non-SCC DFTB+LJ (tight binding) predicts that C8H10 (#61) (-3% biaxial strain in the (100) plane) has a calculated smallest direct gap of 8.105 eV.
In experiments on In2O3 (cubic bixbyite, Ia-3), the band gap is 2.7 eV (single crystal, photoemission). revTPSS predicts that In2O3 (#12) has a calculated smallest direct gap of 0.720 eV.
HSE predicts that AuRhO2 (#166) (+3.6% shear strain between [1-100] and [0001]) (remark: doubtful) has a calculated smallest direct gap of 3.001 eV.
DD-r2SCANH gives ScGaF6 (R-3) a calculated smallest direct gap of 12.73 eV.
GW (G0W0@PBEsol) predicts that ordered IrPSe0.75S0.25 (#146) has a calculated smallest direct gap of 2.656 eV.
Measurements on unstrained AgGaTe2 (chalcopyrite, I-42d) find a band gap of 1.32 eV (direct). HSE predicts that AgGaTe2 (I-42d) (-1% uniaxial strain along [110]) has a calculated smallest direct gap of 1.202 eV, a hole mass (harmonic mean over directions) of 0.214 m_e, an energy relative to the unstrained cell of 0.506 meV/atom and a uniaxial stress, positive in tension of -0.504 GPa.
evGW@r2SCAN gives LaScRh2Te2 (#115) a calculated smallest direct gap of 0.849 eV.
DD-r2SCANH gives wurtz-stannite MgCu2SiSe4 a calculated smallest direct gap of 2.179 eV.
GW (G0W0@HSE06) gives Cu2SrSnSe4 (I-42m) a calculated smallest direct gap of 1.508 eV.
HSE gives Rb2NaCoH6 (#164) a calculated smallest direct gap of 4.181 eV and a median energy of the optical transitions of 8.263 eV.
GW (G0W0@r2SCAN) gives ordered Hf0.125Ti0.875O2 (#1) a calculated smallest direct gap of 3.884 eV.
PBE0 gives PbHgSe2 (#62) a calculated smallest direct gap of 1.952 eV.
HSE gives Cu2ScAlO4 (#166) a calculated smallest direct gap of 3.535 eV.
r²SCAN gives SrPbW2O8 (#82) a calculated smallest direct gap of 4.233 eV.
HSE06+D3(BJ) gives C10Br8N2 (#14) (at 1 GPa) a calculated smallest direct gap of 3.411 eV.
HSE predicts that ordered In0.6Al0.4P0.2Sb0.8 (#8) (+4.5% shear strain between [010] and [001]) has a calculated smallest direct gap of 0.787 eV, an energy relative to the unstrained cell of 4.964 meV/atom and a shear stress of 1.163 GPa.
As measured, unstrained HfO2 (monoclinic, P21/c) has a smallest direct gap of 5.61 eV (powder, 300 K, diffuse reflectance). evGW@r2SCAN predicts that HfO2 (#60) (+1.5% uniaxial strain along [001]) has a calculated smallest direct gap of 7.318 eV.
HSE gives ordered Hf0.25Ti0.75O2 (#71) a calculated smallest direct gap of 3.791 eV.
PBE0 predicts that C50H56F4N4S2 (#2) has a calculated smallest direct gap of 1.347 eV.
vdW-DF2 gives C2H4N2S2 (#14) (at 2 GPa) a calculated smallest direct gap of 2.147 eV.
Experimentally, unstrained LiNbO3 (R3c) has a smallest direct gap of 3.9 eV (single crystal, 298 K, direct transition). HSE predicts that LiNbO3 (R-3c) (on the lattice of LiUO3) has a calculated smallest direct gap of 3.059 eV.
evGW0@PBEsol gives ordered NaAl0.25Ga0.75O2 (#1) (on the lattice of Cu4AlGa3O8) a calculated smallest direct gap of 6.388 eV.
HSE06@PBE gives ordered Cd0.5Zn0.5S (#156) a calculated smallest direct gap of 2.385 eV.
vdW-DF2 predicts that Sb2TeSe2 (#12) (remark: doubtful: the gap is so narrow that the bands may be crossed or inverted) has a calculated smallest direct gap of 0.141 eV.
r²SCAN gives Pb2AlNbO6 (#225) (+2.4% uniaxial strain along [110], other dimensions held) a calculated smallest direct gap of 2.935 eV.
vdW-DF3-opt1 gives Zr2PtS6 (#162) (+2% biaxial strain in the (0001) plane, other dimensions held) a calculated smallest direct gap of 1.236 eV.
PBE0+SOC gives ordered Ba0.5Ca0.5TiO3 (#25) (+1.2% biaxial strain in the (100) plane) a calculated smallest direct gap of 4.936 eV.
GW (G0W0@r2SCAN) gives Sn5S2Se2Te (R3m) (+1.6% biaxial strain in the (10-10) plane, other dimensions held) a calculated smallest direct gap of 0.351 eV.
GGA-PBEsol gives Cs3Rb2CuSbAs (#160) a calculated smallest direct gap of 1.277 eV.
GGA-PBEsol gives a sheet of Sn2ZrS6 a calculated smallest direct gap of 1.334 eV.
LDA+U gives K2NaTiOF5 (#107) a calculated smallest direct gap of 4.654 eV.
CAM-B3LYP gives Pb2CoNbO6 (Fm-3m) a calculated smallest direct gap of 6.411 eV.